First-principles data

r2SCAN meta-GGA gives Li2Cu2HgZnSn2S8 (P-4) a volume per atom of 21.3 Å3/atom. r2SCAN meta-GGA gives cubic Th<sub>4</sub>Ir<sub>3</sub> (I-43d, #220) a volume per atom of 25.2 Å3/atom. r2SCAN meta-GGA predicts that rhombohedral GaSi<sub>6</sub>P (R3m, #160) has a volume per atom of 20.1 Å3/atom. r2SCAN meta-GGA gives trigonal Zn<sub>36</sub>SiSe<sub>35</sub> (P31m, #157) a volume per atom of 22.8 Å3/atom. r2SCAN meta-GGA predicts that tetragonal Ba<sub>2</sub>Os<sub>2</sub>Cu<sub>4</sub>As<sub>3</sub>P<sub>2</sub> (I4/mmm, #139) has a volume per atom of 19.3 Å3/atom. r²SCAN+rVV10 gives rhombohedral La<sub>3</sub>AsSe<sub>3</sub> (R3c, #161) a volume per atom of 26.7 Å3/atom. rev-vdW-DF2 predicts that orthorhombic InOF (Pmmn, #59) has a volume per atom of 13.3 Å3/atom. Measurements on InOF (Fddd) find a volume of 12.48 Å³/atom (diffraction). r2SCAN meta-GGA gives LiIrAsP (P63mc) a volume per atom of 15.0 Å3/atom.